Simulation summary

## neodymium iron boride (NdFe₃B₄) (space group Pm, No. 6)
PBE results
average volume per atom: 10 A^3/atom

## Cd2Bi2Te5 (space group P-3m1)
LDA results
second-order elastic constant C44: 7.97 GPa
Hill-averaged Poisson ratio: 0.339

## gadolinium yttrium arsenide (GdYAs₂) (space group R-3m, No. 166)
PBE results
ρ: 6.536 g/cm3
average distance from each atom to its closest neighbor: 2.926 angstrom
lattice parameter a: 4.144 angstrom
lattice parameter c: 20.30 angstrom
average distance from the As site to its 6 nearest neighbors: 2.930 angstrom

## ZnO (space group F-43m)
PBE results
K0: 130 GPa
experimental value: ZnO (wurtzite, P63mc): bulk modulus = 144 GPa (single crystal, average computed from measured stiffnesses)

## Ti₂GeO₆ (space group C222, No. 21)
PBE results
remark: doubtful
average distance from the Ge site to its 4 nearest neighbors: 1.757 angstrom

## FeB-type titanium monoboride, +2% isotropic strain within the (100) plane
PBE results
lattice parameter a: 6.057 angstrom
unit-cell edge length b: 3.113 angstrom
lattice parameter c: 4.659 angstrom
ρ: 4.436 g/cm3
average distance from each atom to its closest neighbor: 2.099 angstrom
d_min(Ti–first shell): 2.366 angstrom
experimental value: TiB (Pnma): a = 6.12, b = 3.06, c = 4.56 Å (diffraction, on the paper's own axes); unstrained TiB (Pnma): density = 4.52 g/cm³

## A15 IrNb₃
PBEsol results
calculated VBM–CBM gap: 0.0 eV
experimental value: band gap = 0 eV (A15, a metal, no gap)

## gallium aluminum oxide (GaAlO₃) (space group R3, No. 146), +2% isotropic strain within the (0001) plane
PBE+D3 results
calculated VBM–CBM gap: 3.5 eV
experimental value: GaAlO3 (alloy, R-3c): band gap = 6.45 eV (film, XPS energy-loss onset)